DFT results

MnAl (space group Pm-3m), +1.6% biaxial strain in the (110) plane, other dimensions held / optPBE-vdW / net magnetization: 0.9 μB per atom
Si₇Sn₃ (space group I-4m2), (001) biaxial strain, ε_∥ = -1.5%, ε_⊥ = 0 / DFT (r2SCAN) (remark: without LO-TO splitting) / highest optical phonon frequency at Γ: 484 cm^-1
CuAl2AsS2 (space group I-4m2), on the lattice of CuAl2AsSe2 / GW (G₀W₀@r2SCAN) / computed E_g^dir: 1.385 eV
GeSe₂SiTh₂ (space group Immm) / HISS / computed VBM–CBM gap: 0.0 eV
CsHgF (space group P4/nmm) / DFT-PBEsol / K_0: 19 GPa
AlAsGa₂S₂Se (space group Cm) / PET-OMAD-S (machine-learned potential) / highest Γ-point phonon frequency of the simulation cell: 423.3 cm^-1 / ΔE_mix vs. Cm Ga₂AlAsSe₃ and Cm Ga₂AlAsS₃: 9.322 meV per atom
Pb4HgSSe4 (space group R3m) / r2SCAN+SOC / hole conductivity effective mass (directional harmonic mean): 0.244 m_e
BiFTe (space group P3m1) / rVV10 (remark: doubtful) / electron band mass: 0.17 m_e
CdH₅K₃ (space group I4/mcm) / DFT (r2SCAN) / electron band mass: 0.59 m_e
BaBi₂Mn₂ (space group I4/mmm), pressurized to 2 GPa / BEEF-vdW / maximum local spin moment: 3.897 μ_B; vs experimental value: BaBi2Mn2 (ThCr2Si2-type, I4/mmm) at ambient pressure: ordered moment = 3.83 μB (single crystal, for Mn, 4 K, single-crystal neutron diffraction)
Cd3ZnS3Te (space group Pm), -1% biaxial strain in the (010) plane / DD-r2SCANH / computed E_g^dir: 2.306 eV
Cs2SnCl4Br2 (space group I4/mmm) / PET-OMAD-S (machine-learned potential) / E_f: -1.5 eV per atom
AuCaLi (space group Imm2), pressurized to 1.5 GPa / DFT (r2SCAN) / computed VBM–CBM gap: 0.0 eV; vs experimental value: AuCaLi (Pnma) at ambient pressure: band gap = 0 eV (metallic, no gap)
γ-GaSe, +1.5% [11-20]/[1-100] shear strain / SCAN+rVV10 / E(ε) − E(0): 0.716 meV per atom / shear stress τ: 0.646 GPa
YNi2GeP (space group I4mm) / PET-OMat-S (machine-learned potential) / second-order elastic constant C44: 77.34 GPa / isotropic Poisson ratio (VRH): 0.294 / longitudinal wave speed c_L in a polycrystal: 5.530 km s⁻¹ / v_t (polycrystal): 2.988 km s⁻¹ / Debye temperature from elastic constants: 401.9 K
AgCa₈Zn₃ (space group P422) / DFT-PBEsol / DOS within ~0.4 eV of E_F: 0.869 states/eV per atom
CdHg₂Se₅Zn₂ (space group R3m) / PET-OMAD-S (machine-learned potential) / mean atomic volume: 26 Å^3/atom
Cs2PbZnF6 (space group Fm-3m), on the lattice of Rb2PbZnF6 / DFT (r2SCAN) (remark: without LO-TO splitting) / highest optical phonon frequency at Γ: 488 cm^-1
AlGa₂NP₂ (space group P3m1), (0001) biaxial strain, ε_∥ = +3%, ε_⊥ = 0 / TM (remark: doubtful: the result may have an error that comes from the set-up or the analysis) / E(ε) − E(0): 24.06 meV per atom
ZnAlAsSe (space group R3m) / BEEF-vdW / hole conductivity effective mass (directional harmonic mean): 0.239 m_e / modulus of rigidity (Hill average): 33.17 GPa / Young's modulus (Voigt–Reuss–Hill average): 83.89 GPa / second-order elastic constant C11: 109.6 GPa / second-order elastic constant C12: 36.88 GPa
ThNF (space group R-3m), +1.5% biaxial strain in the (0001) plane / DFT-PBEsol / mean atomic volume: 16 Å^3/atom
Cd₂HgTe₄Zn (space group Pmm2) / B1WC / computed E_g^dir: 1.216 eV
BaCaZn (space group P4/nmm) / DFT-PBEsol (remark: without LO-TO splitting) / highest optical phonon frequency at Γ: 167 cm^-1
BrCs₂F₅KMo (space group I4mm) / PBEsol+SOC / net magnetization: 0.3 μB per atom
NiAs-type BaO (space group P6₃/mmc), +2.4% uniaxial deformation along [1-100] / DFT (r2SCAN) / computed E_g^dir: 2.894 eV; vs experimental value: unstrained BaO (NaCl type, Fm-3m): smallest direct gap = 3.98 eV (single crystal, 2 K, direct gap at X point)
BaGa₃Pt (space group I4mm) / PET-OMAD-S (machine-learned potential) / lowest ω_opt(Γ) (< 0 if imaginary): 71.03 cm^-1
Se₄Ta₃Te₄W (space group P3m1) / DFT (r2SCAN) / DOS within ~0.4 eV of E_F: 0.574 states/eV per atom
S₈Tl₂Zn₅ (space group I-4m2) / DFT (r2SCAN) (remark: without LO-TO splitting) / highest optical phonon frequency at Γ: 322 cm^-1
Li6NBr3 (space group P-3m1), on the lattice of Li6NCl3 / DD-RSH-CAM / computed E_g^dir: 4.603 eV
fct FePt / DFT (LDA) / mean atomic volume: 13 Å^3/atom; vs experimental value: volume = 13.70 Å³/atom (diffraction)
TiMo3C2P2 (space group P3m1) / MACE-MPA-0 (machine-learned potential) (remark: without LO-TO splitting) / highest optical phonon frequency at Γ: 469 cm^-1
AlCu₂InSSe₃ (space group P1) / HSE12s / computed VBM–CBM gap: 1.8 eV